crystal	space group	case	theory	remark	result	measured
SnSi2C3	P3m1	-3% biaxial strain in the (0001) plane	PET-OMAD-S (machine-learned potential)	without LO-TO splitting	ω_max(Γ) 949 1/cm	-
ScLuAl2O6	P-3m1	-	DFT (PBE)	without LO-TO splitting	ω_max(Γ) 783 1/cm	-
In6Se5S	-	sheet, -1% uniaxial strain along a shortest lattice vector	PBE+D3(BJ)	-	electron band mass 0.19 m0	-
SC16 gallium arsenide	-	under 1 GPa	MS2	-	calculated band gap E_g 0.00 eV	GaAs (cubic, F-43m) at ambient pressure: band gap = 1.35 eV
scandium tantalate	Cmc2₁, orthorhombic	-	SevenNet-l3i5 (machine-learned potential)	-	average volume per atom 13.1 Å^3/atom	-
MgNiZn	Imma, orthorhombic	-	PET-OMat-S (machine-learned potential)	-	average volume per atom 14.6 Å^3/atom	-
dihafnium nitride	P4₂/mnm, tetragonal	(110) biaxial strain, ε = -2.4%	PET-OMat-S (machine-learned potential)	-	average volume per atom 15.1 Å^3/atom	-
wurtzite lithium fluoride	-	(11-20) biaxial strain, ε = -1%	GLLB-SC	-	calculated direct gap E_g,dir 13.61 eV	unstrained LiF (NaCl structure, Fm-3m): band gap = 13.6 eV
CuO₈Zn₇	Amm2, orthorhombic	-	MACE-MPA-0 (machine-learned potential)	without LO-TO splitting	ω_max(Γ) 515 1/cm	-
CdMg₃O₈Zn₄	Pm, monoclinic	-	PW91	-	electron band mass 0.22 m0	-
NiPd	Pm-3m, cubic	-	DFT-LDA	doubtful: the k-mesh, or the interpolation on it, may be too coarse	total energy with respect to the P4/mmm structure 35.22 meV atom⁻¹	-
rock-salt niobium monocarbide	Fm-3m, cubic	-	DFT-LDA	-	mean density of states in a window of roughly ±0.2 eV centred on E_F 0.357 states/eV per atom; ⟨v_F⟩ 8.243 10⁵ m/s	-
Ni2OSe	R-3m	-	SevenNet-l3i5 (machine-learned potential)	-	compression modulus 157 GPa	-
AuPd₂PtZn₄	Pmmm, orthorhombic	-	DFT (PBEsol)	-	E_f -0.49 eV per atom	-
MgScGaO4	R3m	-0.8% biaxial strain in the (0001) plane	DFT (PBEsol)	-	average volume per atom 11.2 Å^3/atom	-
Ni₃O₄Zn	R-3m, rhombohedral	(0001) biaxial strain, ε = -1%	rigid-ion Morse (force field)	-	average volume per atom 9.0 Å^3/atom	-
VMoP2	P-6m2	-	DFT (PBEsol)	doubtful: it includes the strain energy of another functional's geometry	E_f -0.54 eV per atom	-
cadmium sulphide	P6₃mc, hexagonal	-	DFT (r2SCAN)	-	static dielectric constant ε_0 9.0	CdS (wurtzite, P63mc): static permittivity = 8.7 (298 K, clamped)
half-Heusler FeSbTa	-	-	DFT (PBEsol)	-	reciprocal of the direction-averaged inverse hole effective mass 0.926 m0; Voigt–Reuss–Hill shear modulus 97.22 GPa; polycrystalline Young's modulus (Hill) 249.6 GPa; elastic stiffness constant C11 355.3 GPa; elastic stiffness constant C12 111.1 GPa	-
AsGa₄Sb₃	Amm2, orthorhombic	-	SevenNet-l3i5 (machine-learned potential)	without LO-TO splitting	ω_max(Γ) 196 1/cm	-
MgZnSiGeO6	R3	+3% biaxial strain in the (0001) plane	DFT (r2SCAN)	doubtful	reciprocal of the direction-averaged inverse hole effective mass 3.139 m0	-
magnesium hafnate	P4mm, tetragonal	using the MgTiO₃ cell parameters	DFT (PBEsol)	doubtful	reciprocal of the direction-averaged inverse hole effective mass 1.420 m0	-
AuCl₄Tl	C2/m, monoclinic	-	PBE+D3(BJ)	doubtful	mean density of states in a window of roughly ±0.2 eV centred on E_F 0.369 states/eV per atom	-
AlB₅N₆	P-6m2, hexagonal	-	hybrid DFT (HSE06)	-	calculated direct gap E_g,dir 5.121 eV	-
Cd2Hg2ZnTe5	R3m	+1.5% biaxial strain in the (0001) plane	DFT (PBEsol)	-	strain energy per atom 3.386 meV atom⁻¹; mean in-plane stress σ_∥ (positive = tensile) 1.023 GPa	-
CaSeTeZn	R3m, rhombohedral	under 3 GPa	HSE06@PBE	-	calculated direct gap E_g,dir 2.204 eV	-
Mg₅O₆Zn	C2/m, monoclinic	(001) biaxial strain, ε = -1%	PET-MAD-S 1.6 (machine-learned potential)	-	strain energy per atom 2.183 meV atom⁻¹; mean in-plane stress σ_∥ (positive = tensile) -3.800 GPa	-
bcc vanadium	-	-	CHGNet 0.3.0 (machine-learned potential)	-	longitudinal wave speed c_L in a polycrystal 5.967 km/s; v_t (polycrystal) 2.735 km/s; elastic-constant Debye temperature T_D 385.8 K	longitudinal speed of sound = 6 km/s (polycrystal, 293 K), transverse speed of sound = 2805 m/s (bcc, polycrystal), Debye temperature = 380 K (low-temperature value)
sodium disulfide	Pm-3m, cubic	-	DFT (PBE)	-	E_f -0.47 eV per atom	Na2S2 (P-62m): formation enthalpy = -397 kJ/mol (298 K)
MgZn3S4	Pm	+2.4% uniaxial strain along [010]	RPBE	-	calculated band gap E_g 2.34 eV	Zn0.75Mg0.25S (alloy, P63mc): band gap = 3.95 eV (film, 300 K, optical transmission)
EuSnN2	P3m1	+0.8% biaxial strain in the (0001) plane	MACE-MPA-0 (machine-learned potential)	-	average volume per atom 18.0 Å^3/atom	-
half-Heusler LuPtSb	F-43m	-	PW91	-	average volume per atom 23.3 Å^3/atom	-